First-principles data

Within HSE06+BSE, MgLa2ZrO6 (R-3) (remark: doubtful) is found to have a lowest direct exciton binding energy of 0.696 eV, an energy of the first bright exciton of 5.511 eV and a BSE refractive index at 589 nm of 2.154. AgAl2YZn (I4mm) was studied in DFT (PBEsol) (remark: without LO-TO splitting), where its highest-frequency Γ mode without LO–TO splitting equals 298 cm^-1. Within HSE06 hybrid DFT, CsLi2RbS4Sn2 (Cm) (remark: doubtful: it relaxed to a cell whose proportions differ from the given one's by over 8%) is found to have a calculated Eg^dir of 2.381 eV and a directionally averaged hole effective mass (harmonic mean) of 1.388 m0. Within rVV10, CuF6Pt (R-3) (+2% axial strain in the [0001] direction) is found to have a net magnetic moment μ of 0.1 Bohr magnetons per atom. AlInN2 (Pmm2) was studied in r2SCAN meta-GGA, where its B0 equals 173 GPa. Within DFT-LDA, GeSi3Sn4 (R3m) is found to have a softest optical mode frequency at q = 0 (negative if unstable) of 32.30 cm^-1. AlInPSb (R3m) was studied in DFT (PBEsol), where its D(E) averaged from about 0.2 eV below to about 0.2 eV above EF equals 0.077 states/eV per atom. Within SG4, BrCs2IO8 (I-4m2) (remark: doubtful) is found to have a directionally averaged hole effective mass (harmonic mean) of 5.732 m0. C4Hf2MoZr (Pmmm) was studied in DFT (PBEsol), where its ΔHf equals -0.7 eV atom⁻¹. Within MACE-MPA-0 (machine-learned potential), fluorite-type nickel disilicide (+3.6% isotropic strain within the (111) plane) is found to have a mean atomic volume of 14 Å³/atom. Measurements on unstrained NiSi2 (Fm-3m) find a volume of 13.17 Å³/atom (diffraction). K2NiF4-type F4MgRb2 (I4/mmm) was studied in AM05, where its mean atomic volume equals 17 Å³/atom. CuMgRhSn (F-43m) was studied in rev-vdW-DF2, where its softest optical mode frequency at q = 0 (negative if unstable) equals 101.0 cm^-1.